- inverse spinel Mg2TiO4 (#74), (211) face: PBEsol surface energy 1.23 J m⁻²
- marcasite-type OsTe2: r²SCAN+rVV10 G 87 GPa, tensile modulus 215 GPa
- antiperovskite La3AlN (#221): r2SCAN ΔE_f -0.89 eV per atom
- KBa4Ca(BO3)3Te (#140): r2SCAN total magnetic moment per atom 0.00 μB/atom
- La3ThO5N (#11): r2SCAN mean atomic volume 16.5 Å^3/atom
- TaSbO4F2 (Pnma): r²SCAN+rVV10 ΔE_f -2.52 eV per atom
- BeAs2O6 (C2): r2SCAN bulk modulus B_0 49 GPa
- AgHfTi2Se6 (#162): r2SCAN G 23 GPa, tensile modulus 60 GPa
- Cu3AuGaAl3O8 (R-3m): HSE06 calculated VBM–CBM gap 2.90 eV
- CsBa24O24 (Cmmm): r²SCAN+rVV10 ΔE_f -2.67 eV per atom
- GdSBr (Pmmn), (001) surface: r²SCAN+rVV10 surface energy 0.11 J m⁻²
- YBiMgSiO6 (#7), interstitial Na atom (Na_i): the study of a defect (r²SCAN, against HSE06's band edges, with one trapped carrier's self-interaction removed) formation energy of the defect with the Fermi level at mid-gap, under growth conditions that favour it 5.18 eV, formation energy of interstitial Na at mid-gap, referenced to elemental Na 3.25 eV
- NaBiO3 (#2): r²SCAN+rVV10 mean atomic volume 14.4 Å^3/atom [lab value: NaBiO3 (R-3): volume = 14.30 Å³/atom (diffraction)]
- Mo4GaB4 (#115): r2SCAN ΔE_f -0.45 eV per atom
- AgScHfSe2S2 (#91), (001) face: r2SCAN surface energy 0.57 J m⁻²
- Er3Ru2Ge2Si (Cmcm), (010) surface: r2SCAN N adsorption energy (r2SCAN) -1.59 eV
- Th5Ag2Sb (#140), (310) face: r²SCAN+rVV10 vacuum work function 3.39 eV
- Ba2SrBeO4 (P21/m): G₀W₀@r²SCAN quasi-particle gap from single-shot GW 4.23 eV
- Cd4Te3Se (P63mc): HSE06 calculated VBM–CBM gap 1.48 eV
- AlWO3(OH)3 (P63), (10-13) surface: r²SCAN+rVV10 surface energy 0.87 J m⁻²
- Lu6PtGe2Si8 (Pmm2): r2SCAN G 58 GPa, tensile modulus 146 GPa
- LaInBiN (#160): HSE06 total magnetic moment per atom 0.00 μB/atom
- VP2O7 (#14): r²SCAN+U ΔE_f -2.45 eV per atom
- Cs2MnSe2 (#72): r²SCAN+rVV10 density 3.68 g/cm3, energy above the convex hull of competing phases 56 meV atom⁻¹, cohesive energy of the solid 3.34 eV per atom
- Co3RuAl4 (#229), (211) face, no spin: r2SCAN vacuum work function 4.58 eV
- KSc3O5 (C2/m), (100) surface: r²SCAN+rVV10 surface energy 0.89 J m⁻²
- Na3AuO2 (#72): r2SCAN bulk modulus B_0 59 GPa
- Ce2ZnZr5N10 (#8), (11-1) face: r2SCAN surface energy 1.56 J m⁻²
- FeRuIrGe (#129), (100) face: r2SCAN surface energy 1.48 J m⁻²
- CdZrO3 (#62): r2SCAN ΔE_f -2.71 eV per atom
- Sr6Mg2As2Te5 (#166): HSE06 calculated VBM–CBM gap 2.11 eV
- Ti4VN5 (#71): r2SCAN total magnetic moment per atom 0.00 μB/atom